DFT results

Calculations on ScMgNO (space group P4/mmm, no. 123) (under an applied pressure of 2.5 GPa) with PET-OMAD-S (machine-learned potential) yield a cell volume per atom of 10 Å^3/atom.
With PBEsol, we obtain for wurtzite SiGe (space group P63mc) (at 1 GPa) a cell volume per atom of 21 Å^3/atom.
With r2SCAN+D3(BJ), we obtain for MgNbVO2F8 (space group Cm) (+2.4% uniaxial strain along [100]) an a of 8.922 angstrom, a lattice parameter b of 6.531 angstrom, a density of 3.022 g/cm^3, a nearest-neighbor distance averaged over all atoms of 1.816 angstrom, a minimum distance from F to its nearest neighbors of 1.824 angstrom and a maximum distance from F to its first-shell neighbors of 2.007 angstrom.
With rigid-ion Morse (force field), we obtain for Ba3NiO4 (barium nickel oxide) (space group R-3c, no. 167) a cell volume per atom of 19 Å^3/atom.
Calculations on TlNaS (space group P4/nmm) with PBEsol yield a formation energy of -0.6 eV per atom.
In experiments on unstrained Mn2CoSn (F-43m), the saturation moment per atom is 0.745 μB (polycrystal, 5 K, SQUID). With PBEsol, we obtain for Mn2CoSn (space group F-43m) (+1.2% uniaxial strain along [111]) (remark: doubtful) a magnetic moment per atom of 0.7 μB per atom.
With PET-OMAD-S (machine-learned potential), we obtain for PdAlTe4 (palladium aluminum telluride) (space group C2/m, no. 12) (-2.4% biaxial strain in (001), no Poisson relaxation) a minimum optical phonon frequency ω_min at the Γ point (imaginary modes negative) of 50.24 cm⁻¹.
Calculations on Ga3AlN2P2 (space group Cmm2) with r2SCAN-L yield a formation energy of -0.5 eV per atom.
With LDA (VWN), we obtain for YScAl2N4 (yttrium scandium aluminum nitride) (space group C2/m, no. 12) (remark: doubtful) an electron effective mass of 0.33 m₀.
Calculations on K2CdThS4 (space group P2/m) with r2SCAN yield a formation energy of -1.7 eV per atom.
With PET-OMat-S (machine-learned potential), we obtain for LaCdSi (lanthanum cadmium silicide) (space group P63/mmc, no. 194) a minimum optical phonon frequency ω_min at the Γ point (imaginary modes negative) of 49.04 cm⁻¹.
With r2SCAN, we obtain for NiCuAs (nickel copper arsenide) (space group F-43m, no. 216) a density of 7.831 g/cm^3, a nearest-neighbor distance averaged over all atoms of 2.386 angstrom, an a of 5.509 angstrom and a mean distance between the copper site and the 4 closest atoms of 2.386 angstrom.